First-principles data

When trigonal Be2CaP2 (space group P-3m1) (compare: elements) is calculated with PBEsol, the PBEsol equilibrium volume is 15.60 Å3/atom and the PBEsol formation energy is -0.765 eV per atom.
We ran PBEsol on orthorhombic Co2Si (compare: mixture) and found that its PBEsol equilibrium volume is 10.25 Å3/atom, its PBEsol formation energy is -0.536 eV per atom and its maximum local magnetic moment (PBEsol) is 0.29 Bohr magnetons. As measured, it has a volume of 10.89 Å³/atom (diffraction) and a formation enthalpy of -114 kJ/mol (298 K).